## Al5Sn [Cmmm]
PET-MAD-S 1.6 (machine-learned potential) results
lowest optical phonon at the zone centre (negative if imaginary): 57.60 cm⁻¹

## Ca2PtNi3 [R-3m, no. 166]
PBEsol results
elastic constant C33: 207.9 GPa
elastic constant C44: 54.33 GPa
Drude plasma energy (mean over directions): 3.589 eV
Drude plasma energy (in the basal plane): 3.422 eV
Drude plasma energy (along c): 3.900 eV
resistivity times mean free path, ρλ (mean over directions): 11.33 10⁻¹⁶ Ω m²

## gallium sesquitelluride (Ga2Te3) [I41md, no. 109], (001) biaxial strain, ε = -1.5%
r2SCAN results
strain normal to the (001) plane: 0.669 %

## Sc4Zn3Ga [R-3m, no. 166]
PET-MAD-S 1.6 (machine-learned potential) results
bulk modulus: 73 GPa

## Ca2RuIrGaSi [Pmm2]
PBEsol results
elastic Debye temperature: 309.2 K

## Zr3Co4Ge4 [Immm], -1.6% biaxial strain in the (001) plane
r2SCAN results
volume: 14.4 Å³/atom

## Fe2C [I4/mcm], on the lattice of Fe2B
PBEsol+DMFT results
largest lasting moment of a d shell in the paramagnet: 1.175 μB
largest instantaneous moment of a d shell: 2.096 μB
mass enhancement of the quasiparticles: 2.604

## silicon monophosphide (SiP) [R-3m, no. 166]
SevenNet-l3i5+D3(BJ) (machine-learned potential) results
volume: 20.0 Å³/atom
measured: SiP (Cmc21): volume = 20.64 Å³/atom (293 K, diffraction)